r²SCAN gives a sheet of niobium disulfide (in the NbSe2 lattice) (remark: without LO-TO splitting) a highest-frequency Γ mode without LO–TO splitting of 374 1/cm. r²SCAN+D3(BJ)-ATM gives AlGaSb2 in P3m1 (remark: without LO-TO splitting) a highest-frequency Γ mode without LO–TO splitting of 324 1/cm. SevenNet-0 (machine-learned potential) predicts that tetragonal ordered Sn0.125Ge0.125Si0.75 in P-42m, tetragonal (remark: without LO-TO splitting) has a highest-frequency Γ mode without LO–TO splitting of 400 1/cm. PBEsol predicts that 2H-gallium antimonide (+1.2% uniaxial deformation along [11-20]) (remark: without LO-TO splitting) has a highest-frequency Γ mode without LO–TO splitting of 219 1/cm. As measured, GaSb (F-43m) has a highest zone-centre phonon of 226 cm⁻¹ (by Raman scattering, on a bulk sample).